DFT results

- rhombohedral BeCd4S2Se3 (space group #160): PET-OMat-S (machine-learned potential) (remark: without LO-TO splitting) top zone-centre optical mode 536 1/cm
- trigonal intermetallic CaPd2AgZn2 (space group #164): HSE06 (remark: without LO-TO splitting) top zone-centre optical mode 190 1/cm
- tetragonal intermetallic VAu4 (space group #139), -1.5% (001) biaxial strain: r2SCAN (remark: without LO-TO splitting) top zone-centre optical mode 249 1/cm
- rhombohedral Cd2Se2Te3Zn3 (space group #160): r2SCAN (remark: without LO-TO splitting) top zone-centre optical mode 227 1/cm
- orthorhombic Cu2GeS3 (space group #44): PET-OMat-S (machine-learned potential) (remark: without LO-TO splitting) top zone-centre optical mode 372 1/cm
- tetragonal intermetallic AgCuBi (space group #107), same cell size and shape as AgCuIn: PET-OMAD-S (machine-learned potential) (remark: without LO-TO splitting) top zone-centre optical mode 182 1/cm
- tetragonal Ge7Si (space group #115), pressure: 4 GPa: HSE06 (remark: without LO-TO splitting) top zone-centre optical mode 423 1/cm
- rhombohedral cadmium mercury sulfide CdHgS2 (space group #160), pressure: 1.5 GPa: Stillinger-Weber (force field) (remark: without LO-TO splitting) top zone-centre optical mode 382 1/cm
- β-cristobalite O2Si (space group #122), +4.5% (110) biaxial strain: optB88-vdW (remark: without LO-TO splitting) top zone-centre optical mode 1085 1/cm [observed: unstrained O2Si (P42/mnm): highest zone-centre phonon 966.2 cm⁻¹ (Raman)]
- tetragonal palladium nickel germanide PdNiGe (space group #129), -1.5% (110) biaxial strain: PET-OMAD-S (machine-learned potential) (remark: without LO-TO splitting) top zone-centre optical mode 311 1/cm
- RbYS2 (space group R-3m): PET-OMAD-S (machine-learned potential) (remark: without LO-TO splitting) top zone-centre optical mode 265 1/cm
- rhombohedral lithium yttrium telluride LiYTe2 (space group #166): PET-OMAD-S (machine-learned potential) (remark: without LO-TO splitting) top zone-centre optical mode 228 1/cm
- A15 IrMo3, uniaxial strain ε = -1% along [111]: PBEsol (remark: without LO-TO splitting) top zone-centre optical mode 288 1/cm
- orthorhombic titanium molybdenum silicide Ti3MoSi2 (space group #42): HSE06 (remark: without LO-TO splitting) top zone-centre optical mode 471 1/cm
- triclinic cobalt vanadium oxide Co3V2O8 (space group #2): CHGNet 0.3.0 (machine-learned potential) (remark: without LO-TO splitting) top zone-centre optical mode 756 1/cm
- rhombohedral Te (space group #148), pressure: 1 GPa: WC (remark: without LO-TO splitting) top zone-centre optical mode 127 1/cm [observed: Te (hexagonal (trigonal) tellurium, P3121) at ambient pressure: highest zone-centre phonon 141.1 cm⁻¹ (Raman)]
- rhombohedral Al4BPSb4 (space group #160): MACE-MPA-0 (machine-learned potential) (remark: without LO-TO splitting) top zone-centre optical mode 455 1/cm
- orthorhombic intermetallic Rh2CdHg3 (space group #65), uniaxial strain ε = -1.5% along [010]: PET-OMat-S (machine-learned potential) (remark: without LO-TO splitting) top zone-centre optical mode 154 1/cm
- ScAgAu (space group I4mm): r2SCAN (remark: without LO-TO splitting) top zone-centre optical mode 218 1/cm
- CaTiPt2Ge (space group I-4m2): PBEsol (remark: without LO-TO splitting) top zone-centre optical mode 276 1/cm
- orthorhombic GeHfO8Sn2 (space group #71): PET-MAD-S 1.6+D3(BJ) (machine-learned potential) (remark: without LO-TO splitting) top zone-centre optical mode 832 1/cm
- monoclinic PS3Sb2Sc6 (space group #12), same cell size and shape as Sc6As2PS3: PET-OMAD-S (machine-learned potential) (remark: without LO-TO splitting) top zone-centre optical mode 369 1/cm
- Fr2BaSrF6 (space group Fm-3m), +1% biaxial strain in the (111) plane: HISS (remark: without LO-TO splitting) top zone-centre optical mode 422 1/cm
- cubic iron germanide Fe3Ge (space group #225), +2% (110) biaxial strain: r2SCAN (remark: without LO-TO splitting) top zone-centre optical mode 294 1/cm